Within r2SCAN, Ba₄Al₅Si₃ (P6̄m2) is found to have a volume of 28.8 Å³ per atom.
aluminum oxychloride (Pmmn) was studied in HSE06, where its volume equals 16.7 Å³ per atom. Experimentally, it has a volume of 16.71 Å³/atom (diffraction).
Within r2SCAN+U, FeBrF₂ (Immm) is found to have a volume of 19.0 Å³ per atom.
Within r2SCAN, Mn₂Ni₂Al (I4/mmm) is found to have a volume of 12.4 Å³ per atom.
silver niobate (I4cm) was studied in r2SCAN, where its volume equals 12.3 Å³ per atom. As measured, AgNbO3 (Pbcm) has a volume of 12.15 Å³/atom (292 K, diffraction).
Within r2SCAN, potassium cyanide (Cmc2₁) is found to have a volume of 16.4 Å³ per atom.
AgUCl₄ (P3) was studied in r2SCAN+rVV10, where its volume equals 22.8 Å³ per atom.
LaMoBO₆ (P2₁) was studied in r2SCAN+rVV10, where its volume equals 12.7 Å³ per atom. As measured, LaMoBO6 (P21/c) has a volume of 12.84 Å³/atom (173 K, diffraction).
Within r2SCAN+U, BiMnO(BO₃) (Pnma) is found to have a volume of 13.3 Å³ per atom.
Within PBE0, monoclinic sodium manganese dioxide is found to have a volume of 10.8 Å³ per atom. When NaMnO2 (C2/m) is measured, the volume is 10.70 Å³/atom (diffraction).
Within r2SCAN, Cu₂BeSiTe₄ (I4̄) is found to have a volume of 25.0 Å³ per atom.
ScRhGe (Pnma) was studied in r2SCAN, where its volume equals 16.6 Å³ per atom.
cubic perovskite rubidium zinc fluoride (Pm3̄m) was studied in PBE, where its volume equals 14.7 Å³ per atom. Experimentally, RbZnF3 (P63/mmc) has a volume of 14.50 Å³/atom (diffraction).
Within r2SCAN, CrCo₄Ga₂Si (P4/mmm) is found to have a volume of 11.2 Å³ per atom.
K₁₁Sb₄ (Pm3̄m) was studied in r2SCAN, where its volume equals 40.1 Å³ per atom.
Within r2SCAN, Be₂PH (R3̄m) is found to have a volume of 12.1 Å³ per atom.
cubic double perovskite cesium silver indium bromide was studied in r2SCAN, where its volume equals 33.9 Å³ per atom.
Hf₂VAl₃ (P6₃/mmc) (non-spin-polarized) was studied in r2SCAN, where its volume equals 17.2 Å³ per atom.
Within r2SCAN, NaFeO(SO₄) (C2/c) is found to have a volume of 11.4 Å³ per atom.
Cs₂U₃Ti₂O₁₃ (R3̄m) was studied in r2SCAN+U, where its volume equals 18.7 Å³ per atom.
eringaite (calcium scandium silicate) was studied in r2SCAN, where its volume equals 11.5 Å³ per atom. Experiment gives it a volume of 11.49 Å³/atom (diffraction).
Hg₄ReO₄ (Fddd) was studied in r2SCAN, where its volume equals 25.2 Å³ per atom.
KTiVO₅ (P2₁/c) was studied in r2SCAN+rVV10, where its volume equals 13.8 Å³ per atom.
Within r2SCAN0, lithium carbonate (Cc) is found to have a volume of 8.9 Å³ per atom. Experiment gives Li2CO3 (C2/c) a volume of 9.88 Å³/atom (diffraction).
Within r2SCAN+rVV10, Cu₃MoCl₆ (R3̄) is found to have a volume of 24.3 Å³ per atom.
PbGeO3 (R-3) was studied in r2SCAN, where its volume equals 16.1 Å³ per atom. Experimentally, PbGeO3 (P2/c) has a volume of 15.95 Å³/atom (diffraction).
Mn₅F₆ (P3̄1m) was studied in r2SCAN+U, where its volume equals 23.3 Å³ per atom.
Within r2SCAN, TlGa₃ (Pmmn) is found to have a volume of 22.3 Å³ per atom.
Within PBE, LiTlTe₂ (I4̄2d) is found to have a volume of 35.3 Å³ per atom.
Within r2SCAN, Sc(BF₄)F₂ (I4̄) is found to have a volume of 11.5 Å³ per atom.
Within r2SCAN+rVV10, NbI₂Br₂ (Cm) is found to have a volume of 32.7 Å³ per atom.
SrWO₂N (Imma) was studied in PBE, where its volume equals 12.8 Å³ per atom.